Within SevenNet-0 (machine-learned potential), hexagonal tungsten(VI) oxide (space group P6/mmm) (under biaxial strain of -1% in the (101̄0) plane) is found to have an E_strain of 4.410 meV/atom and a mean biaxial stress (tension positive) of -4.591 GPa.
Within SevenNet-0 (machine-learned potential), ScBN2 (space group P-6m2) (remark: doubtful: it includes the strain energy of another functional's geometry) is found to have a ΔH_f of -0.1 eV per atom.
BiNaTe₂ (space group I4₁/amd) (+4.5% shear deformation between [110] and [001]) was studied in r²SCAN (remark: doubtful: the cells may differ in a second way, such as a distortion that only some of them made, so their differences needn't come from the stated change), where its calculated E_g (direct) equals 0.875 eV.
1T-HfSe2 (space group P-3m1) (+1.6% uniaxial strain along [11-20]) was studied in PET-MAD-S 1.6+D3(BJ) (machine-learned potential), where its min. optical phonon freq. at Γ (imag. as negative) equals 110.1 cm^-1.
Within GGA-PBEsol, AsAuLi₂S₄ (space group P4̄2m) is found to have a lattice constant a of 5.449 Å, a lattice parameter c of 5.491 Å, a crystal density of 4.216 g/cm3 and a mean distance to the closest neighbouring atom of 2.291 Å.
Within DFT-LDA, GeHfO₈SiW (space group P1̄) is found to have a density of states within about 0.4 eV of the Fermi energy of 0.225 states/eV per atom.
Within PET-OMat-S (machine-learned potential), CN₂VZr₂ (space group P3̄m1) is found to have a min. optical phonon freq. at Γ (imag. as negative) of 146.7 cm^-1.
Within HSE, CrO₅Pb₂ (space group C2/m) (-0.8% [100] uniaxial strain) is found to have a calculated energy gap of 2.6 eV. Measurements on CrO5Pb2 (C2/m) find a band gap of 2.4 eV (film, spectral photoconductivity).
Within GGA-PBE, Fe₁₃Sn₃ (space group Pm3̄m) (at the lattice parameters of Fe₁₃Ge₃) is found to have a magnetic moment per atom of 1.5 Bohr magnetons per atom.
Within HSE03, sodium sulphide (Na₂S) (space group P6₃/mmc) is found to have a calculated energy gap of 2.6 eV.
Cu3Fe (space group Fm-3m) (on the lattice of Ni3Fe) was studied in GGA-PBE, where its magnetic moment per atom equals 0.7 Bohr magnetons per atom.
Bi₂GaTl (space group P4/mmm) was studied in GGA-PBE, where its mean atomic volume equals 29 Å³ per atom.